Calculated properties

BaGaSbF(100) surface (P4/nmm), 4.8 Å film by r2SCAN -> specific surface energy 0.5 J m⁻²
NiCu (Pmma) by r2SCAN -> mean density of states in a window of roughly ±0.4 eV centred on EF 1.336 states/eV per atom
YAgZrS4 (Imma), As_S (next to 1 Ag, 2 Y and 1 Zr), 1 in 16 by r²SCAN+D3(BJ)-ATM -> substitutional energy 3.1 eV
HfTi2NbN4 (P4mm), neutral Ti_Nb, 32-atom cell, from the pure elements by PBEsol -> formation enthalpy -1.5 eV
La2MoO6 (I41/acd), Ru_Mo, 1 in 4 by PBEsol (remark: doubtful) -> theoretical largest energy gap near the Fermi level 0.632 eV; vs lab value: La2MoO6 (I41/acd): optical gap 3.65 eV (at an unstated temperature, by reflection spectroscopy, on a powder)
Ta4Mo5 (I4/mmm), Hf_Ta, 1 in 12 by PBEsol -> substitutional energy 0.4 eV
YMnFeGe2 (I-4m2) by HSE06 -> mean density of states in a window of roughly ±0.2 eV centred on EF 0.229 states/eV per atom, spin polarization P close to the Fermi level -25.51 %, maximum site-projected spin moment 3.932 μ_B
TiMnCoGe(110) surface (F-43m), 4.1 Å film by optPBE-vdW (remark: doubtful: it includes the strain energy of another functional's geometry) -> specific surface energy 2.0 J m⁻²
W3Si5C8 (Pm), neutral V_W (site 1 of 3), 64-atom cell, from the pure elements by r2SCAN -> formation enthalpy 1.6 eV
Ca2Ir2RuAu (C2/m) by PET-OMat-S (machine-learned potential) (remark: doubtful: the cell and its end members may not have kept one structure) -> ΔH_mix relative to CaIrAu (Imma) and CaIrRu (Imma) 0.436 meV/atom
Ti5Sb(010) surface (Cmmm), 19.5 Å film by r²SCAN+SOC -> mean density of states in a window of roughly ±0.2 eV centred on EF 1.286 states/eV per atom
TaMoN (P4/nmm), Cd substituting for Mo, 1 in 8 by r2SCAN -> substitutional energy 3.0 eV
Au5Cu4Ga2 (C2/m) by r²SCAN+D4+SOC (remark: doubtful: it includes the strain energy of another functional's geometry) -> formation energy -0.1 eV atom⁻¹
Au5AgSb (P4/mmm) by r2SCAN -> mean atomic volume 20 A^3/atom
CaY2HfP4 (P2/m), Sc_Hf, 1 in 4 by r2SCAN -> substitutional energy 0.0 eV
Cu4ZnCdSn2S8 (C2) by r²SCAN0 (remark: doubtful: it includes the strain energy of another functional's geometry) -> ΔH_mix relative to Cu2ZnSnS4 (I-4) and Cu2CdSnS4 (I-4) 3.985 meV/atom
HfTi2Si2 (P4/mbm), neutral C_i, 30-atom cell by r²SCAN+SOC -> mean density of states in a window of roughly ±0.4 eV centred on EF 0.586 states/eV per atom
Zr4CN3(110) surface (P4/mmm), 6.9 Å film by PBEsol -> workfunction 2.6 eV
Ag3Hg2In3Te8 (P-4), Al_Hg (site 1 of 2), 1 in 4 by r2SCAN -> lattice constant a 6.535 Å, c 12.88 Å, average bond length at the dopant site (4 nearest neighbors) 2.661 Å, volume change per atom -0.165 %
Pt5S5Se4Te (P3m1), neutral V_S (site 5 of 5), 45-atom cell by r²SCAN+D3(BJ) -> mean outward displacement of first-shell atoms from the defect site -0.008 Å, largest displacement magnitude among host-lattice atoms 0.134 Å
Hf2RuZn (P4/mmm), (110) surface, 13.6 Å film by PET-MAD-S 1.6 (machine-learned potential) -> specific surface energy 1.9 J m⁻²
cubic Li2S(110) surface, 16.0 Å film by MACE-MPA-0 (machine-learned potential) -> specific surface energy 0.5 J m⁻²
Pd5Bi2 (P-1) by HSE06 -> mean density of states in a window of roughly ±0.4 eV centred on EF 0.367 states/eV per atom
TiRhCu (I4mm), neutral Cu_Ti, 27-atom cell by PBEsol -> mean density of states in a window of roughly ±0.4 eV centred on EF 0.584 states/eV per atom
Sc5Co2(001) surface (C2/c), 12.6 Å film by PET-OMat-S (machine-learned potential) -> specific surface energy 1.3 J m⁻²
RbHgF2Br(110) surface (P21/m), 15.6 Å film by PET-MAD-S 1.6 (machine-learned potential) -> specific surface energy 0.2 J m⁻²
Zr8N8TeSe3 (Imm2) by PBEsol -> mean atomic volume 15 A^3/atom
LiO2Cl (P42/ncm), sheet, 1 layer by r²SCAN+D3(BJ) -> theoretical Eg 3.9 eV
Mn(110) surface (Pm-3n), 8.5 Å film by PBEsol (remark: doubtful) -> mean density of states in a window of roughly ±0.2 eV centred on EF 1.466 states/eV per atom, spin polarization P close to the Fermi level -2.29 %, maximum site-projected spin moment 3.071 μ_B
Ta3W4Cr (P4/mmm), (110) surface, 4.5 Å film by PBEsol -> workfunction 4.7 eV
Ba3Mg2As4 (C2/m), Sr_Ba (6-fold site), 1 in 12 by HSE06 (remark: doubtful: it includes the strain energy of another functional's geometry) -> substitutional energy 0.0 eV
In3AlN2AsP (P1) by r2SCAN -> mean atomic volume 21 A^3/atom